r2SCAN+D3(BJ) run on SiSe₂O₆ in P2₁/c finished: volume = 13 Å^3/atom
DFT-PBEsol run on La2CoSi in R3m finished: volume = 27 Å^3/atom
DFT (LDA) run on HfTe in I4₁md finished: volume = 22 Å^3/atom
r2SCAN+D3(BJ) run on Mo3WS12 in P4 finished: volume = 24 Å^3/atom
DFT-PBEsol run on BeZnTe₂ in R3m, +1.2% biaxial strain in the (0001) plane finished: volume = 25 Å^3/atom
DFT-PBEsol run on InAl3SbAs3 in P3m1, +1.5% biaxial strain in the (10-10) plane finished: volume = 26 Å^3/atom
DFT-PBEsol run on Ag₃PS₄ in Pmn2₁ finished: volume = 21 Å^3/atom [experiment: volume = 21.32 Å³/atom (diffraction)]
DFT-HSE06 run on Rh₂PtGa in P4/mmm finished: volume = 14 Å^3/atom
DFT-r2SCAN run on BaSrPdGa in R3m finished: volume = 37 Å^3/atom
r2SCAN+SOC run on TiAuZnSi in Pmmm finished: volume = 15 Å^3/atom
DFT-PBEsol run on Mg₃Zn₃S₂Te₃Se in Cm, +1% uniaxial strain along [010] finished: volume = 26 Å^3/atom
DFT-r2SCAN run on Ra₂LaSbO₆ in R3̄, +1.5% uniaxial strain along [11-20] finished: volume = 17 Å^3/atom
PET-MAD-S 1.6 (machine-learned potential) run on Sr₃SSe₂ in P3̄m1 finished: volume = 30 Å^3/atom
HISS run on IrCoAl₂ in Fm3̄m finished: volume = 12 Å^3/atom
PET-OMat-S (machine-learned potential) run on ordered Cd₀.₇₅Zn₀.₂₅Te in Amm2 finished: volume = 35 Å^3/atom
DFT-HSE06 run on ordered Hf₀.₇₅Ti₀.₂₅N in P4/mmm finished: volume = 11 Å^3/atom